At the SevenNet-l3i5 (machine-learned potential) level, Cd2ZnS2Te (space group I-4m2) shows a volume of 27 Å³/atom.

According to r²SCAN, Mg3Hf4Zr2 (space group P-1) (at 1 GPa) has a volume of 23 Å³/atom.

According to r²SCAN, Ca3ZnAl3In2 (space group P-62m) has a formation energy of -0.4 eV/atom.

According to r²SCAN, MgCoGe (space group P4/nmm) ((001) in-plane biaxial strain of +1.5%) has a lowest optical phonon at the zone centre (negative if imaginary) of 145.5 cm⁻¹.

At the SevenNet-0+D3(BJ) (machine-learned potential) level, AuNO2F6 (space group P2/m) shows a formation energy of -0.7 eV/atom.

At the HSE06 level, CSiGe2 (space group Pmm2) shows a formation energy of 0.5 eV/atom.

According to HSE12s, YBi3O4Se2 (space group Amm2) ((001) in-plane biaxial strain of +1%) has a theoretical smallest direct gap of 2.557 eV.

According to r2SCAN+SOC, Nb2AuB2 (space group Cmmm) has a density of states within about 0.2 eV of the Fermi level of 0.347 states/eV per atom.

At the SevenNet-0 (machine-learned potential) level, Sn5S2Te3 (space group Cm) shows a lowest optical phonon at the zone centre (negative if imaginary) of 32.99 cm⁻¹.

According to r2SCAN+rVV10, SnTe (space group R-3m) ((0001) in-plane biaxial strain of +0.75%) (remark: without LO-TO splitting) has a highest zone-center phonon of 168 cm-1.

At the HISS level, SrTi2C2 (space group I4/mmm) shows a volume of 17 Å³/atom.

According to PET-MAD-S 1.6 (machine-learned potential), LuInSe2 (space group R3m) (+1% biaxial strain in (0001), no Poisson relaxation) has a lowest optical phonon at the zone centre (negative if imaginary) of 39.36 cm⁻¹.

At the PBEsol level, MgAuCuSn (space group F-43m) (remark: without LO-TO splitting) shows a highest zone-center phonon of 209 cm-1.

At the HSE06+BSE level, Cs2TlCl3 (space group Immm) ((001) in-plane biaxial strain of +1.5%) shows a binding energy of the lowest direct exciton of 1.319 eV, an energy of the lowest bright exciton of 3.798 eV and a refractive index at 589 nm with excitons of 1.919.

At the PET-OMat-S (machine-learned potential) level, Ru2AgCu5 (space group P4/mmm) shows a volume of 13 Å³/atom.

At the vdW-DF-C09 level, VNi2 (space group Immm) (at the lattice parameters of MoNi2) shows a density of states within about 0.2 eV of the Fermi level of 0.967 states/eV per atom and a mean Fermi velocity of 3.128 10⁵ m/s.

According to r²SCAN, Ca2AgInTe4 (space group I-42m) has a density of 4.310 g/cm³, a mean distance to the nearest neighbour of 2.882 Å, a lattice constant a of 6.768 Å, a lattice constant c of 13.68 Å and a mean distance from the Ca site to its 4 nearest neighbours of 3.047 Å.

At the HSE06 level, ZrTi3S8 (space group R-3m) shows an electron effective mass of 0.29 m_e.

At the PET-OMAD-S+D3(BJ) (machine-learned potential) level, Cs2SeI4 (space group I4/mmm) (+3% biaxial strain in the (001) plane, other dimensions held) shows an energy relative to the unstrained cell of 5.874 meV/atom and a mean in-plane stress, positive in tension of 0.624 GPa.

According to PBEsol+DMFT, TaGaCo2 (space group I4/mmm) has a largest lasting moment of a d shell in the paramagnet of 0.498 μB, a largest instantaneous moment of a d shell of 1.464 μB and a mass enhancement of the quasiparticles of 1.881.

According to PET-OMat-S (machine-learned potential), Ti3Co2PtGe3 (space group R32) has a transverse speed of sound in a polycrystal of 2.804 km/s and an elastic Debye temperature of 384.2 K.

At the PBEsol level, ZnTe (space group F-43m) shows a volume of 28 Å³/atom. Experimentally, ZnTe (F-43m) has a volume of 28.22 Å³/atom (diffraction).

According to PET-OMat-S (machine-learned potential), NbCoSi (space group F-43m) (+3% uniaxial strain along [111]) has a volume of 15 Å³/atom.

According to r2SCAN+SOC, half-Heusler ErPdSb has a magnetic moment of 1.0 μB/atom.

According to r²SCAN, TiMo3 (space group P4/nmm) has a resistivity from phonons at 300 K (in the basal plane) of 7.112 μΩ cm, a resistivity from phonons at 300 K (along c) of 17.17 μΩ cm, an electron-phonon coupling constant λ of 0.293 and an electrons' mean free path at 300 K of 10.73 nm.

According to vdW-DF3-opt2, Pb3SSe2 (space group P-3m1) (remark: doubtful) has an electron effective mass of 0.12 m_e.

According to PBEsol, Sc3NiGa3Si2 (space group P-62m) has a lowest optical phonon at the zone centre (negative if imaginary) of 135.2 cm⁻¹, a resistivity from phonons at 300 K (in the basal plane) of 25.97 μΩ cm, a resistivity from phonons at 300 K (along c) of 45.77 μΩ cm, an electron-phonon coupling constant λ of 0.300 and an electrons' mean free path at 300 K of 7.281 nm.

According to PET-OMat-S (machine-learned potential), Nb8Ag (space group I4/mmm) ((001) in-plane biaxial strain of -0.5%) (remark: without LO-TO splitting) has a highest zone-center phonon of 213 cm-1.

At the LDA level, InGaB2N4 (space group R3m) shows an electron effective mass of 0.36 m_e.

At the r2SCANh level, Al3PSb2 (space group I-4m2) ((110) in-plane biaxial strain of +0.5%) shows a theoretical band gap of 1.6 eV.

At the LDA (VWN) level, Ba4La2AlInO2 (space group I4/mmm) shows a density of states within about 0.2 eV of the Fermi level of 0.836 states/eV per atom.

According to HISS+SOC, MgCu2SiSe4 (space group Pmn21) (+2.4% [010] uniaxial strain, lateral dimensions fixed) has a theoretical smallest direct gap of 2.482 eV.